At the r2SCAN level, Pb6SSe4Te (P3m1) (under biaxial strain of +2.4% in the (0001) plane) shows a volume of 31 Å³/atom.
At the HISS level, AgCu2Sb4 (R-3m) shows a volume of 22 Å³/atom.
According to Stillinger-Weber (force field), CdZnSSe (P63mc) (+2% biaxial strain in the (10-10) plane) has a volume of 24 Å³/atom.
According to SevenNet-l3i5 (machine-learned potential), C4Nb2SiTa (P3m1) (P3m1 ordering, 40% unlike pairs) has a volume of 13 Å³/atom.
At the PET-OMat-S (machine-learned potential) level, Sn4Te5Zn (I4/mmm) shows a volume of 31 Å³/atom.
At the PBEsol level, MnPbSn (Ima2) shows a volume of 20 Å³/atom.
At the r2SCAN level, AsTeU (P4/nmm) (under biaxial strain of +4.5% in the (001) plane) shows a volume of 28 Å³/atom. Measurements on unstrained AsTeU (P4/nmm) find a volume of 25.36 Å³/atom (diffraction).
At the MACE-MPA-0 (machine-learned potential) level, Fe5In (Cmmm) shows a volume of 13 Å³/atom.
At the r2SCAN level, CrIr5 (P-62m) shows a volume of 14 Å³/atom.
At the rev-vdW-DF2 level, Bi2S4Sr (R3m) shows a volume of 26 Å³/atom.
According to r2SCAN, Ba3Nb2O9Ti (P-3m1) has a volume of 13 Å³/atom.
At the OFR2 level, IrMoRhTa (Pmmm) shows a volume of 15 Å³/atom.